Nb2O3BrCl3 in Pna2_1, orthorhombic | HSE06 | computed smallest valence-to-conduction band separation at the same k-point 3.30 eV
GaAsH2Cl2 in Pmmn, orthorhombic | HSE06 | computed smallest valence-to-conduction band separation at the same k-point 3.74 eV
monoclinic LaTaO4 | HSE06 | computed smallest valence-to-conduction band separation at the same k-point 5.17 eV | bandgap calculated with spin–orbit coupling (SOC) 5.02 eV
OsSeS in Pmn2_1, orthorhombic | HSE06 | computed smallest valence-to-conduction band separation at the same k-point 1.12 eV
WMo2Se2S4 in P3m1, trigonal | HSE06 | computed smallest valence-to-conduction band separation at the same k-point 0.97 eV
RbAc2CuSeS3 in Cmcm, orthorhombic | HSE06 | computed smallest valence-to-conduction band separation at the same k-point 2.45 eV
Li6MgBr6Cl2 in Imm2, orthorhombic | HSE06 | computed smallest valence-to-conduction band separation at the same k-point 6.07 eV
BiSI in Pnma, orthorhombic | HSE06 | computed smallest valence-to-conduction band separation at the same k-point 2.58 eV; vs expt.: smallest direct gap = 1.63 eV (room-temperature photoluminescence peak)
BaAlSiH in P3m1, trigonal | HSE06 | computed smallest valence-to-conduction band separation at the same k-point 1.67 eV | crystal density 3.83 g cm⁻³
LiBO2 in Ima2, orthorhombic | HSE06 | computed smallest valence-to-conduction band separation at the same k-point 6.36 eV | crystal density 2.67 g cm⁻³ | formation energy with respect to competing phases 133 meV/atom; vs expt.: LiBO2 (P21/c): optical gap = 7.56 eV (vacuum-UV transmission cutoff), density = 2.18 g/cm³
CaAlSiN3 in Cc | HSE06 | computed smallest valence-to-conduction band separation at the same k-point 4.76 eV; vs expt.: CaAlSiN3 (alloy, Cmc21): band gap = 5.0 eV
BiOF in Pnma | HSE06 | computed smallest valence-to-conduction band separation at the same k-point 4.07 eV; vs expt.: BiOF (P4/nmm): band gap = 3.6 eV (direct)
K2Li3AlSe4 in C222, orthorhombic | HSE06 | computed smallest valence-to-conduction band separation at the same k-point 3.84 eV
Li2O2 in P-62m, hexagonal | r²SCAN | computed smallest valence-to-conduction band separation at the same k-point 3.55 eV; vs expt.: Li2O2 (P63/mmc): optical gap = 3.0 eV (powder, 295 K, UV/Vis diffuse reflectance)
Cs2Pt3Se4 in Fmmm | HSE06 | computed smallest valence-to-conduction band separation at the same k-point 2.31 eV
AgSbI4 in C2/m, monoclinic | HSE06+D3 | computed smallest valence-to-conduction band separation at the same k-point 1.98 eV | bandgap calculated with spin–orbit coupling (SOC) 1.64 eV | crystal density 5.90 g cm⁻³ | formation energy with respect to competing phases 15 meV/atom
NOBrF6 in P1, triclinic | r2SCAN+D4 | computed smallest valence-to-conduction band separation at the same k-point 3.52 eV
CaCO3 in P2_1, monoclinic | HSE06 | computed smallest valence-to-conduction band separation at the same k-point 7.03 eV
RbZn2AsTe in Pnma | HSE06 | computed smallest valence-to-conduction band separation at the same k-point 1.44 eV | crystal density 5.15 g cm⁻³ | formation energy with respect to competing phases 33 meV/atom
Na2HgO2 in I4/mmm, tetragonal | r2SCAN+rVV10 | computed smallest valence-to-conduction band separation at the same k-point 2.09 eV
Sr3Hf3O6(BO3)2 in P-62m, hexagonal | HSE06 | computed smallest valence-to-conduction band separation at the same k-point 5.21 eV
MgThN2 in R-3m, rhombohedral | HSE06 | computed smallest valence-to-conduction band separation at the same k-point 3.19 eV
NaGa(SeO3)2 in Pnma, orthorhombic | HSE06 | computed smallest valence-to-conduction band separation at the same k-point 5.05 eV
RaPdO2 in Cmcm, orthorhombic | r2SCAN+rVV10 | computed smallest valence-to-conduction band separation at the same k-point 1.14 eV